In experiments on LaS2 (Pnma), the volume is 22.93 Å³/atom (diffraction). Calculations on β-lanthanum disulphide with GGA-PBEsol yield an average volume per atom of 22.1 Å³/atom.
Calculations on Mo on the Ta site (MoTa) in tetragonal KLaNaO5Ta (space group P4/nmm, #129) (1 in 4) with GGA-PBEsol (remark: doubtful: two programs disagree under PBEsol) yield a largest atomic spin magnetic moment of 0.478 μ_B.